* ZrTaSi2AsSe (space group P4/nmm): DFT-r2SCAN mean atomic volume 18 Å³/atom
* SrCa3Lu8O16(010) surface (space group Pmc2_1): DFT-r2SCAN ionization potential 5.5 eV
* CdNiFe15Ge7O32 (space group Cm): r2SCAN+U calculated band gap Eg 0.0 eV
* h-BN: r2SCAN+rVV10 mean atomic volume 9 Å³/atom [experiment: volume = 9.04 Å³/atom (diffraction)]
* Ba8V15TcO40(SeO3)8 (space group Pm): DFT-r2SCAN (remark: the magnetic order is undecided) maximum local magnetic moment 0.83 Bohr magnetons, volume magnetization μ0M 0.02 T
* 2H epsilon-GaSe: the study of doping limits (r2SCAN+rVV10, against HSE06's band edges) EF − EV at the p-type doping limit -0.85 eV
* La6Ti4TcSb6SiO36 (space group P3): DFT-r2SCAN (remark: the magnetic order is undecided) maximum local magnetic moment 1.72 Bohr magnetons, volume magnetization μ0M 0.05 T, energy advantage of parallel spin alignment over the best alternative arrangement 0.0 meV per magnetic atom
* Dy3Ni3Cu(021) surface (space group Cmcm), no spin: DFT-r2SCAN workfunction 2.9 eV